{"formula": "tetradymite (Bi₂Te₂S)", "sg": "R3̄m", "case": "applied [11̄00]–[0001] shear of +2.25%", "xc": "r²SCAN+rVV10", "remark": "without LO-TO splitting", "top zone-centre optical mode [cm-1]": 203}
{"formula": "rhombohedral ordered LiMg₀.₅Zn₀.₅N", "sg": "R3m", "xc": "PET-OMat-S (machine-learned potential)", "bulk elastic modulus [GPa]": 106}
{"formula": "tetragonal Sc₂HfGa", "sg": "P4/mmm", "xc": "hybrid DFT (HSE06)", "theoretical Eg [eV]": 0.0}
{"formula": "tetragonal SrCu₂SiS₄", "sg": "I4̄2m", "case": "(001) biaxial strain, ε = +1.2%", "xc": "DFT (PBEsol)", "mean atomic volume [Å³/atom]": 19}
{"formula": "tetragonal CsLi₂SeCl", "sg": "I4mm", "xc": "DFT (PBEsol)", "remark": "doubtful", "mh* (harmonic average over directions) [m_0]": 1.558}
{"formula": "tetragonal ordered AgIn₀.₅Ga₀.₅Se₂", "sg": "I4̄2m", "xc": "r²SCANh", "theoretical minimum direct energy gap [eV]": 0.861, "measured": "AgIn0.5Ga0.5Se2 (alloy, I-42d): band gap = 1.4 eV (optical transmission edge)"}
{"formula": "Cd2Zn3S2Se3", "sg": "Imm2", "case": "-0.75% uniaxial strain along [010]", "xc": "DFT (r2SCAN)", "wavenumber of the lowest-lying optical phonon at the Brillouin zone centre (negative if imaginary) [cm-1]": 33.85, "average high-frequency dielectric constant": 6.130, "long-wavelength refractive index n∞ averaged over polarisation directions": 2.476}
{"formula": "orthorhombic PtSnS", "sg": "Pca2₁", "xc": "DFT (LDA)", "electron effective mass m* [m_0]": 0.20}
{"formula": "rhombohedral La₂GaCoO₆", "sg": "R3̄", "case": "same cell size and shape as La₂InGaO₆", "xc": "LAK", "net magnetization [μB per atom]": 0.4}
{"formula": "BaTiTa2O8", "sg": "P-3m1", "xc": "PET-OMAD-S (machine-learned potential)", "remark": "without LO-TO splitting", "top zone-centre optical mode [cm-1]": 962}
{"formula": "RhPdCu6", "sg": "P4/mmm", "xc": "DFT (PBEsol)", "remark": "without LO-TO splitting", "top zone-centre optical mode [cm-1]": 255}
{"formula": "orthorhombic Pd₂B", "sg": "Pnnm", "case": "(100) biaxial strain, ε = -3.6%", "xc": "optB88-vdW", "wavenumber of the lowest-lying optical phonon at the Brillouin zone centre (negative if imaginary) [cm-1]": 96.54}
{"formula": "rhombohedral PdSnF₆", "sg": "R3̄", "case": "(0001) biaxial strain, ε = +1.5%", "xc": "DFT (PBEsol)", "wavenumber of the lowest-lying optical phonon at the Brillouin zone centre (negative if imaginary) [cm-1]": 46.28}
{"formula": "GaSbSSe2", "sg": "P3m1", "xc": "rVV10", "wavenumber of the lowest-lying optical phonon at the Brillouin zone centre (negative if imaginary) [cm-1]": -36.11}
{"formula": "Ag2CuSn", "sg": "Imm2", "xc": "PET-OMat-S (machine-learned potential)", "ΔHf [eV per atom]": 0.1}
{"formula": "orthorhombic K₃AgCl₄", "sg": "Cmmm", "xc": "r²SCAN+D4", "theoretical minimum direct energy gap [eV]": 3.665}